{"compound": "tetragonal HfTiAuCu", "space_group": "P4mm", "method": "PBEsol", "density of states within about 0.2 eV of the Fermi level [states/eV per atom]": 0.547, "mean Fermi velocity [10⁵ m/s]": 4.147, "shear modulus (Hill average) [GPa]": 68.40, "Young's modulus (Hill average) [GPa]": 178.4, "elastic constant C11 [GPa]": 202.9, "elastic constant C12 [GPa]": 122.0}
{"compound": "cubic Hf3N4", "space_group": "I-43d", "expt.": "band gap = 1.8 eV (at an unstated temperature, by x-ray absorption and emission)", "method": "HISS", "calculated smallest direct gap [eV]": 2.444}
{"compound": "tetragonal AgCu2Al", "space_group": "I-4m2", "method": "PET-OMat-S (machine-learned potential)", "volume [Å³ per atom]": 14}
{"compound": "hexagonal LaSF", "space_group": "P6_3/mmc", "expt.": "LaSF (tetragonal, PbFCl type, P4/nmm): optical gap = 3.0 eV (diffuse reflectance)", "method": "HISS+SOC", "calculated band gap [eV]": 3.3}
{"compound": "tetragonal Ta4Ru3Al", "space_group": "P4/mmm", "method": "PBEsol", "density of states within about 0.2 eV of the Fermi level [states/eV per atom]": 0.953, "shear modulus (Hill average) [GPa]": 70.36, "Young's modulus (Hill average) [GPa]": 190.2, "elastic constant C11 [GPa]": 357.7, "elastic constant C12 [GPa]": 124.7, "elastic constant C13 [GPa]": 172.3}
{"compound": "trigonal ordered In0.25Ga0.75P0.25Sb0.75", "space_group": "P3m1", "system": "under uniaxial strain of +2% in the [0001] direction, other dimensions fixed", "method": "PET-OMat-S (machine-learned potential)", "energy relative to the unstrained cell [meV/atom]": 3.232, "uniaxial stress, positive in tension [GPa]": 1.768}
{"compound": "tetragonal Ir2CuZn5", "space_group": "I4/mmm", "method": "PBEsol", "volume [Å³ per atom]": 13}
{"compound": "Zr4PtGa", "space_group": "I422", "method": "PET-OMat-S (machine-learned potential)", "remark": "without LO-TO splitting", "top optical phonon [cm⁻¹]": 228}
{"compound": "monoclinic PtCoCuAl2", "space_group": "Cm", "method": "EAM (force field)", "highest zone-centre vibration of the computed cell [cm⁻¹]": 330.4}
{"compound": "monoclinic TlCdFBr2", "space_group": "P2_1/m", "method": "vdW-DF-cx", "remark": "doubtful", "hole mass (harmonic mean over directions) [m_e]": 1.418}
{"compound": "tetragonal ordered In0.2Ga0.8P", "space_group": "I-4m2", "method": "PBEsol", "mean electron mass [electron masses]": 0.16}
{"compound": "monoclinic PbZn5S4Te2", "space_group": "Cm", "method": "HSE06", "remark": "without LO-TO splitting", "top optical phonon [cm⁻¹]": 322}
{"compound": "WC-type TaN", "expt.": "volume = 10.78 Å³/atom (diffraction)", "method": "HSE06", "volume [Å³ per atom]": 11}
{"compound": "monoclinic SbAsTe3", "space_group": "C2/m", "method": "rVV10", "volume [Å³ per atom]": 33}
{"compound": "tetragonal MoRuNi2", "space_group": "I-4m2", "method": "PBEsol", "bulk modulus [GPa]": 279}
{"compound": "trigonal ordered CdCu2S1.5Se1.5", "space_group": "P3m1", "method": "PBEsol", "elastic constant C33 [GPa]": 125.9, "elastic constant C44 [GPa]": 12.55, "Poisson's ratio (Hill average)": 0.420, "longitudinal speed of sound in a polycrystal [km/s]": 4.025, "transverse speed of sound in a polycrystal [km/s]": 1.495, "elastic Debye temperature [K]": 185.0}